First-principles data

Q: What does SOGGA give for the rhombohedral TaCoNiSi₃(11-20) surface (R3m) (3.9 Å slab) (remark: doubtful: it includes the strain energy of another functional's geometry)?
A: The specific surface energy is 2.3 J/m^2.

Task: estimate the r2SCAN result for a substitutional As impurity at the Si site (site 3 of 5) in monoclinic Ti₄Nb₄Si₅Ge₃ (Pm) (site fraction 1/10).
Answer: substitution energy 0.1 eV

Q: What does r2SCAN-L give for a substitutional O impurity at the B site (5-fold site) in orthorhombic MgB₄ (Pnma) (site fraction 1/32)?
A: The computed max. energy gap near EF is 0.628 eV and the computed HOMO-LUMO energy gap ΔEHL is 0.000 eV.

Task: estimate the PBEsol+DMFT result for a 2D sheet of tetragonal MnCoSe₂ (P-4m2) (1 ML).
Answer: largest persistent d-electron local moment in the paramagnet 2.692 Bohr magnetons and largest instantaneous d-shell magnetic moment 3.179 Bohr magnetons

Task: estimate the r2SCAN result for a neutral W vacancy (next to 4 Ge and 6 Si) in tetragonal W₂Mo₂GeSi₇ (P4mm) (48-atom supercell, referenced to the pure elements).
Answer: energy of formation 3.2 eV

Q: What does HSE06 give for the hexagonal Ca₃PdAl₃Ge₂(10-10) surface (P-62m) (18.0 Å slab) (remark: doubtful: it includes the strain energy of another functional's geometry)?
A: The specific surface energy is 1.1 J/m^2.

Task: estimate the PBEsol result for the triclinic CsGaCl₃(010) surface (P-1) (13.3 Å slab).
Answer: avg. NN distance rNN 2.476 Å, film thickness (nucleus to nucleus) 11.59 Å and shortest nearest-neighbor distance 2.211 Å

Task: estimate the r2SCAN result for a substitutional Al impurity at the Ga site (6-fold site) in orthorhombic BaIr₂Ga₃ (Cmcm) (site fraction 1/12).
Answer: lattice parameter a 10.62 Å, b 7.791 Å, cell length c 5.677 Å, avg. dopant–NN distance (6 neighbors) 2.583 Å and change in average atomic volume -0.116 %

Task: estimate the HSE06 result for the (010) surface of HgZnSe2 (Cm) (8.3 Å film).
Answer: specific surface energy 0.2 J/m^2

Task: estimate the AM05 result for a neutral Se vacancy (next to 4 Ni) in AuNi5Se8 (F-43m) (28-atom cell).
Answer: near-Fermi-level density of states (DOS, window half-width ≈ 0.4 eV) 0.611 states/eV per atom

Q: What does HSE06 give for Bi substituting for Sn in BeSnPAs (I212121) (1 in 10) (remark: doubtful)?
A: The computed max. energy gap near EF is 0.426 eV.

Task: estimate the r2SCAN result for a substitutional Ge impurity at the P site in tetragonal Al₂PBi (I-42d) (site fraction 1/8).
Answer: lattice parameter a 5.906 Å, cell length c 11.85 Å, avg. dopant–NN distance (4 neighbors) 2.480 Å and change in average atomic volume 0.999 %

Task: estimate the MACE-MPA-0 (machine-learned potential) result for trigonal Ru₅Ir₂Ni₃ (P3m1).
Answer: formation enthalpy 0.0 eV/atom

Q: What does HSE06 give for Ca3Hg2P4 (C2/m)?
A: The formation enthalpy is -0.7 eV/atom.

Task: estimate the r2SCAN result for a neutral Ga vacancy (site 1 of 4) in monoclinic CuGa₅Te₈ (C2) (periodic cell with 42 atoms).
Answer: computed max. energy gap near EF 0.648 eV and computed HOMO-LUMO energy gap ΔEHL 0.000 eV

Q: What does r2SCAN give for VNi6Si (P4/mmm)?
A: The lattice parameter a is 3.498 Å and the cell length c is 6.955 Å.

Task: estimate the r2SCAN result for orthorhombic Y₈O₃N (C222).
Answer: average bond length from N to its 6 closest atoms 2.403 Å

Task: estimate the r2SCAN result for Y2SnN (P63/mmc).
Answer: near-Fermi-level density of states (DOS, window half-width ≈ 0.4 eV) 0.329 states/eV per atom

Q: What does PBEsol give for monoclinic InGa₃P₃As (Pm)?
A: The transverse sound velocity vt of the polycrystalline aggregate is 3.053 km s⁻¹ and the Debye temperature ΘD from the average sound velocity is 360.8 K.

Task: estimate the r2SCAN result for a substitutional P impurity at the As site (site 2 of 4) in triclinic Ga₆AlAs₄Sb₃ (P1) (site fraction 1/8).
Answer: lattice parameter a 4.145 Å, b 7.160 Å, cell length c 12.41 Å, avg. dopant–NN distance (4 neighbors) 2.411 Å and change in average atomic volume -0.832 %

Q: What does r2SCAN give for neutral antisite Al on the Y sublattice (next to 16 Al) in tetragonal Y₂CuAl₇ (P4mm) (periodic cell with 30 atoms)?
A: The mean radial displacement of the defect's first coordination shell (positive outward) is 0.000 Å and the maximum change in position of a host atom is 0.128 Å.

Q: What does r2SCAN give for orthorhombic CuInGaTe₄ (P222)?
A: The ρ_calc is 5.726 g/cm3, the avg. NN distance rNN is 2.623 Å, the average bond length from Ga to its 4 closest atoms is 2.641 Å and the average bond length from In to its 4 closest atoms is 2.792 Å.

In experiments on bulk ZrSe2 (P-3m1), the smallest direct gap is 1.61 eV.
Task: estimate the N12-SX result for a 2D sheet of rhombohedral ZrSe₂ (R-3m) (2L).
Answer: computed Eg^dir 1.979 eV

Task: estimate the r2SCAN+D3(BJ) result for a 2D sheet of trigonal Nb₃TeI₇ (P3m1) (3L) (remark: doubtful).
Answer: ionization potential 4.2 eV

Q: What does PBEsol give for a substitutional Ta impurity at the Pb site in tetragonal PbTiO₃ (site fraction 1/8) (remark: doubtful)?
A: The total spin magnetic moment of the cell is 0.097 Bohr magnetons and the largest single-site spin moment (m_max) is 0.009 Bohr magnetons.

Task: estimate the r2SCAN result for PbGeTe6 (P4/mmm).
Answer: atomic volume 32 Å³ per atom

Q: What does PET-OMAD-S (machine-learned potential) give for neutral antisite Te on the In sublattice (site 2 of 2) in monoclinic BiIn₂SbTe₆ (Cm) (30-atom supercell, referenced to the pure elements) (remark: doubtful: it includes the strain energy of another functional's geometry)?
A: The energy of formation is 0.7 eV.

Task: estimate the rMS-RPBEl result for tetragonal Co₄Ga₃Al (P4/mmm) (remark: doubtful: it includes the strain energy of another functional's geometry).
Answer: formation enthalpy -0.4 eV/atom

Task: estimate the HSE06 result for cubic Ta₄GaSe₄S₄ (F-43m).
Answer: computed bandgap 0.0 eV

Q: What does rev-vdW-DF2 give for a 2D sheet of rhombohedral In₇GaSe₈ (R3m) (1 ML) (remark: doubtful)?
A: The electron affinity χ is 4.6 eV.

Task: estimate the r2SCAN result for a substitutional Mg impurity at the Al site (next to 2 P and 2 Sb) in triclinic Ga₆Al₂P₇Sb (P1) (site fraction 1/4).
Answer: substitution energy 0.5 eV

Task: estimate the EV93 result for neutral antisite In on the Sb sublattice in hexagonal Ti₄InSbN₂ (P-6m2) (periodic cell with 32 atoms).
Answer: near-Fermi-level density of states (DOS, window half-width ≈ 0.4 eV) 0.624 states/eV per atom